Simulation summary

compound; symmetry; case; functional; result; experiment
HfZrNb2O8; Pmm2, #25; biaxially strained by -1% in the (001) plane; PW91; "energy relative to the unstrained structure 3.610 meV atom⁻¹; half-trace of the in-plane stress tensor (compression negative) -5.413 GPa"; -
ordered Sn0.1Ge0.7Si0.2; R3m, #160; biaxially strained by +1% in the (0001) plane; PBE; out-of-plane strain ε⊥ for the (0001) orientation -0.408 %; -
GaAl2N3; Cm, #8; Cm ordered phase, 39% dissimilar pairs; PBE; "density 4.164 g/cm3; mean nearest-neighbor separation 1.912 Å; a-axis length 11.57 Å; lattice parameter b 3.159 Å; c 7.479 Å; interaxial angle β in the conventional cell 104.8 °"; -
3R-niobium(IV) sulfide; -; -; PBE+D3(BJ); "density 4.707 g/cm3; mean nearest-neighbor separation 2.464 Å; a-axis length 3.299 Å; c 17.63 Å; avg. NN distance at the Nb site (6 neighbors) 2.465 Å"; density = 4.4 g/cm³ (rhombohedral, 298 K), a = 3.33, c = 17.891 Å (rhombohedral)
Zr2Mo3C3Sn2; P3m1, #156; -; LAK; electronic density of states near the Fermi level (within about 0.2 eV) 0.601 states/eV per atom; -
L12 PdAu3; Pm-3m, #221; under uniaxial strain of +1.5% in the [001] direction; TPSS; computed energy band gap 0.0 eV; -
ordered In0.5Al0.5P; P3m1, #156; +1% (0001) biaxial strain, out-of-plane dimension fixed; HSE06@PBE; computed energy band gap 1.9 eV; In0.5Al0.5P (alloy, F-43m): smallest direct gap = 2.69 eV (film, 5 K)
MoP; P-6m2; -; optB88-vdW; K0 212 GPa; bulk modulus = 213 GPa (WC-type hexagonal, powder, 300 K, high-pressure synchrotron XRD)
MoSn3S8; R-3m, #166; biaxially strained by +1.2% in the (0001) plane; PW91; electronic density of states near the Fermi level (within about 0.4 eV) 0.478 states/eV per atom; -
L12 AuCu3; Pm-3m, #221; at the lattice parameters of PdCu3; PET-OMAD-S (machine-learned potential); "VRH shear modulus G 62.10 GPa; polycrystalline Young's modulus (Hill) 169.0 GPa; elastic constant C11 250.2 GPa; elastic constant C12 177.8 GPa; elastic constant C44 89.11 GPa; ν_VRH 0.360"; "unstrained AuCu3 (L1_2, Pm-3m): C44 = 68 GPa (single crystal, 298 K); unstrained AuCu3 (Pm-3m): C12 = 138.3 GPa (single crystal); unstrained AuCu3 (fcc, Fm-3m): Young's modulus = 114.74 GPa (polycrystal); unstrained AuCu3 (fcc, Pm-3m): C11 = 190.7 GPa (single crystal, ordered)"
PtVCSn; P3m1, #156; at a pressure of 12 GPa; PBE; volume 16 Å³/atom; -
NaBaZrBiO6; I-4m2, #119; -; PBE; "a-axis length 5.949 Å; c 8.410 Å; density 6.210 g/cm3; mean nearest-neighbor separation 2.270 Å"; -